DFT results

## Ba2Zr6BCl17 (space group I4/m, No. 87), P = 1 GPa
PBEsol results
average volume per atom: 23.9 Å^3/atom
experiment: Ba2Zr6BCl17 (I4/m) at ambient pressure: volume 25.01 Å³/atom (diffraction)

## MgAl2O4 (magnesium aluminium oxide) (space group Imma, No. 74), under biaxial strain of +2.4% in the (010) plane
r2SCAN+D4 results
average volume per atom: 9.5 Å^3/atom
experiment: unstrained MgAl2O4 (Fd-3m): volume 9.42 Å³/atom (diffraction)

## PbGe4 (space group I-4m2, No. 119), under biaxial strain of +1.2% in the (001) plane
optB88-vdW results
average volume per atom: 28.5 Å^3/atom

## FeCoNi (space group P3m1), -1% uniaxial strain along [0001]
PBEsol results
average volume per atom: 10.6 Å^3/atom